{"formula": "PbSn4Se5", "sg": "I4/mmm, no. 139", "case": "uniaxial strain ∥ [100]: -2.4%", "xc": "DFT (PBE)", "atomic volume [A^3/atom]": 28.0}
{"formula": "BaCaVO4", "sg": "I4mm, no. 107", "xc": "CHGNet 0.3.0 (machine-learned potential)", "atomic volume [A^3/atom]": 14.3}
{"formula": "Co6ZnGeC2", "sg": "P4/mmm, no. 123", "xc": "MACE-MPA-0 (machine-learned potential)", "atomic volume [A^3/atom]": 10.4}
{"formula": "zincblende tin carbide", "case": "under 12 GPa", "xc": "DFT (PBE)", "atomic volume [A^3/atom]": 15.2}
{"formula": "RbBiO3", "sg": "Pm-3m, no. 221", "case": "uniaxial strain ∥ [110]: -1.6%", "xc": "DFT (PBEsol)", "atomic volume [A^3/atom]": 15.4}
{"formula": "Sr2SnS4", "sg": "Ama2, no. 40", "case": "uniaxial strain ∥ [100]: -2%", "xc": "r2SCAN meta-GGA", "atomic volume [A^3/atom]": 27.2, "lab value": "unstrained Sr2SnS4 (Ama2): volume = 26.61 Å³/atom (diffraction)"}
{"formula": "ordered Si0.5Ge0.5", "sg": "P3m1, no. 156", "xc": "DFT-LDA", "atomic volume [A^3/atom]": 21.1}
{"formula": "galaxite (manganese aluminate)", "xc": "DFT (PBEsol)", "remark": "not the ground state", "atomic volume [A^3/atom]": 9.8}
{"formula": "Y2Ga5BN8", "sg": "P3m1, no. 156", "case": "under 9 GPa", "xc": "PET-OMat-S (machine-learned potential)", "atomic volume [A^3/atom]": 11.9}
{"formula": "TiNiCu2Al8", "sg": "P422, no. 89", "case": "-2.4% (110) biaxial strain", "xc": "EAM (force field)", "atomic volume [A^3/atom]": 16.6}
{"formula": "Mn2FeNi9", "sg": "Cmmm, no. 65", "case": "+2% (001) biaxial strain", "xc": "DFT (PBEsol)", "atomic volume [A^3/atom]": 10.9}
{"formula": "MgB2TiO6", "sg": "R-3, no. 148", "case": "+0.8% (11-20) biaxial strain", "xc": "SevenNet-0 (machine-learned potential)", "atomic volume [A^3/atom]": 9.5}
{"formula": "tetrataenite (NiFe)", "case": "under 3 GPa", "xc": "EAM (force field)", "atomic volume [A^3/atom]": 11.1, "lab value": "NiFe (P4/mmm) at ambient pressure: volume = 11.49 Å³/atom (diffraction)"}
{"formula": "Zn2NI", "sg": "P3m1, no. 156", "xc": "vdW-DF-cx", "atomic volume [A^3/atom]": 19.8}
{"formula": "W2CoPt", "sg": "Pmm2", "case": "at 8 GPa", "xc": "EAM (force field)", "atomic volume [A^3/atom]": 14.8}
{"formula": "Tb5Eu3Pt2In2", "sg": "F-43m, no. 216", "xc": "PBE+U", "atomic volume [A^3/atom]": 29.2}
{"formula": "Nb2C", "sg": "P-3m1", "xc": "DFT (PBE)", "atomic volume [A^3/atom]": 14.1}
{"formula": "TaWMo", "sg": "P3m1", "xc": "r2SCAN+rVV10", "atomic volume [A^3/atom]": 16.4}
{"formula": "ZrTa2C3", "sg": "P-3m1, no. 164", "case": "+3.6% (0001) biaxial strain", "xc": "DFT (PBEsol)", "atomic volume [A^3/atom]": 12.0}
{"formula": "antiperovskite Mn3GaC", "sg": "Pm-3m", "case": "no spin", "xc": "PW91", "atomic volume [A^3/atom]": 10.9, "lab value": "Mn3GaC (Pm-3m): volume = 11.83 Å³/atom (diffraction)"}
{"formula": "ordered Sc0.25Ga0.5Al0.25N", "sg": "P-42m, no. 111", "xc": "DFT (PBEsol)", "atomic volume [A^3/atom]": 11.8}
{"formula": "vacancy-ordered double perovskite rubidium hexachlorostannate", "xc": "MACE-MPA-0 (machine-learned potential)", "atomic volume [A^3/atom]": 31.5, "lab value": "volume = 28.94 Å³/atom (diffraction)"}
{"formula": "CuPt-ordered AlGaAs2", "sg": "R3m", "xc": "PET-OMat-S (machine-learned potential)", "atomic volume [A^3/atom]": 23.7}
{"formula": "ordered Mg0.5Cd0.5Te", "sg": "P3m1, no. 156", "xc": "PET-OMat-S (machine-learned potential)", "atomic volume [A^3/atom]": 35.4}
{"formula": "BaHfC2", "sg": "R3m, no. 160", "xc": "DFT (PBEsol)", "atomic volume [A^3/atom]": 21.1}
{"formula": "Ti4O5", "sg": "I4/m, no. 87", "xc": "DFT (PBE)", "atomic volume [A^3/atom]": 10.2}
{"formula": "ordered Ga0.875Al0.125P0.25As0.75", "sg": "R3, no. 146", "xc": "PET-OMAD-S (machine-learned potential)", "atomic volume [A^3/atom]": 20.2}
{"formula": "CaCo2S4", "sg": "Fd-3m, no. 227", "xc": "PET-OMAD-S (machine-learned potential)", "atomic volume [A^3/atom]": 17.7}
{"formula": "CoCu", "sg": "Cmmm, no. 65", "xc": "DFT (PBEsol)", "atomic volume [A^3/atom]": 11.0}
{"formula": "ordered W0.5Mo0.5S1.5Se0.5", "sg": "Cm, no. 8", "case": "-0.75% (100) biaxial strain", "xc": "PBE+D3(BJ)", "atomic volume [A^3/atom]": 17.7}
{"formula": "Ta5NbN3", "sg": "Cm", "case": "+2% biaxial strain in the (001) plane", "xc": "DFT (PBE)", "atomic volume [A^3/atom]": 13.8}
{"formula": "InGa2Al3P6", "sg": "Pm, no. 6", "case": "+1.5% (010) biaxial strain", "xc": "DFT (PBEsol)", "atomic volume [A^3/atom]": 21.5}